Compound & Space group & System & Method & Remark & Result & experimental value \\
\hline
rhombohedral Ba$_{2}$ScBiO$_{6}$ (barium scandium bismuth oxide) & R$\bar{3}$ & (0001) biaxial strain, ε = +1% & WC & - & theoretical lowest direct bandgap 1.901 eV & - \\
Hf2Rh & I4/mcm & - & LDA & - & mean density of states in a window of roughly ±0.2 eV centred on E$_{F}$ 1.220 states/eV per atom & - \\
LiTlRuH6 & P312 & - & PBEsol+DMFT & - & largest lasting magnetic moment of any d shell in the paramagnetic regime 0.000 Bohr magnetons; largest instantaneous d-shell magnetic moment 1.390 Bohr magnetons & - \\
tetragonal AlB$_{3}$N$_{4}$ & P$\bar{4}$m2 & +3% uniaxial deformation along [110], cell otherwise fixed & r2SCAN & - & ΔE vs. the undeformed cell 10.74 meV/atom; stress along the uniaxial loading direction (positive for tension) 17.13 GPa & - \\
rhombohedral Ca$_{2}$Pd$_{3}$Si (calcium palladium silicide) & R$\bar{3}$m & (11$\bar{2}$0) biaxial strain, ε = +2% & PET-OMat-S (machine-learned potential) & - & lowest zone-center optical phonon frequency (negative if imaginary) 78.89 1/cm & - \\
hexagonal NbCoP (niobium cobalt phosphide) & P$\bar{6}$2m & - & PBEsol & - & C33 374.3 GPa; C44 147.9 GPa; isotropic Poisson ratio (VRH) 0.289; isotropic aggregate V$_{P}$ 7.186 km s⁻¹; transverse elastic wave velocity in the polycrystal 3.917 km s⁻¹; θ$_{D}$^el 560.1 K & - \\
tetragonal LiTi$_{2}$As$_{3}$ (lithium titanium arsenide) & P$\bar{4}$m2 & - & PET-OMat-S (machine-learned potential) & - & C44 27.02 GPa; isotropic Poisson ratio (VRH) 0.310; isotropic aggregate V$_{P}$ 5.177 km s⁻¹; transverse elastic wave velocity in the polycrystal 2.719 km s⁻¹; θ$_{D}$^el 354.9 K & - \\
α-Si3N4 & P31c & +6.75% shear strain between [0001] and [11-20] & HSE06 & - & theoretical lowest direct bandgap 5.974 eV & unstrained Si3N4 (P31c): optical gap = 5.6 eV (powder, diffuse reflectance edge) \\
Sc4BiSb3 & Cmmm & - & HSE06 & - & mean density of states in a window of roughly ±0.2 eV centred on E$_{F}$ 0.104 states/eV per atom; G$_{H}$ 39.74 GPa; Hill-averaged Young's modulus 100.2 GPa; isotropic Poisson ratio (VRH) 0.261; isotropic aggregate V$_{P}$ 4.486 km s⁻¹; transverse elastic wave velocity in the polycrystal 2.553 km s⁻¹ & - \\
orthorhombic Ga$_{3}$AlNAs$_{3}$ & Amm2 & - & PET-MAD-S 1.6 (machine-learned potential) & - & lowest zone-center optical phonon frequency (negative if imaginary) 38.78 1/cm & - \\
Na2AgAuF8 & Fmmm & - & r2SCAN+D3(BJ) & - & E$_{f}$ -1.90 eV/atom & - \\
monoclinic hafnium dioxide & P2$_{1}$/c & at 4 gigapascals & r2SCAN & - & longest Hf–X distance (X = first-shell neighbor) 2.214 Å; change in cell volume -2.104 % & - \\
trigonal TiHfSSe$_{3}$ & P3m1 & - & HSE12 & - & theoretical lowest direct bandgap 1.011 eV & - \\
monoclinic Hf$_{2}$ZrSe$_{6}$ (hafnium zirconium selenide) & Cm & - & mBEEF & - & average volume per atom 26.3 Å³ per atom & - \\
cubic Pd-In compound Pd$_{3}$In & Pm$\bar{3}$m & - & r2SCAN+D3(BJ)-ATM & doubtful & average Fermi velocity 3.776 10⁵ m/s & - \\
orthorhombic Zr-Ag-In compound Zr$_{2}$AgIn & Pmm2 & - & PBEsol & - & E$_{f}$ -0.20 eV/atom & - \\
V3Zn6Al2Ga & C2/m & -0.75% biaxial strain in the (001) plane & HSE06 & - & mean density of states in a window of roughly ±0.4 eV centred on E$_{F}$ 0.232 states/eV per atom; ΔE vs. the undeformed cell 1.337 meV/atom; average in-plane stress (tensile positive) -2.144 GPa & - \\
monoclinic Mg$_{3}$Hf$_{5}$ZrN$_{3}$ (magnesium hafnium zirconium nitride) & Cm & - & HISS & - & theoretical E$_{gap}$ 0.00 eV & - \\
tetragonal Ca$_{2}$IrAgC (calcium iridium silver carbide) & P4/mmm & - & LDA & - & mean density of states in a window of roughly ±0.2 eV centred on E$_{F}$ 0.357 states/eV per atom & - \\
tetragonal magnesium indium selenide (MgIn$_{2}$Se$_{4}$) & I$\bar{4}$2m & (110) biaxial strain, ε = +1.6% & HSE06 & - & theoretical lowest direct bandgap 1.892 eV; ΔE vs. the undeformed cell 3.072 meV/atom; average in-plane stress (tensile positive) 1.041 GPa & - \\
hexagonal Ir-Zn compound IrZn$_{2}$ & P$\bar{6}$2m & - & PET-MAD-S 1.6 (machine-learned potential) & - & E$_{f}$ -0.21 eV/atom & - \\
hexagonal Hf-Cu-Zn compound HfCuZn$_{4}$ & P6/mmm & - & r2SCAN & - & E$_{f}$ -0.14 eV/atom & - \\
monoclinic In$_{3}$AlN$_{3}$Sb & Cm & - & r2SCAN-L & - & average volume per atom 17.8 Å³ per atom & - \\
orthorhombic VWCN & Pmn2$_{1}$ & lattice parameters set to NbWCN values & PBEsol & doubtful & electron-phonon coupling strength λ 0.091; electron mean free path (EMFP) at 300 K 20.14 nm & - \\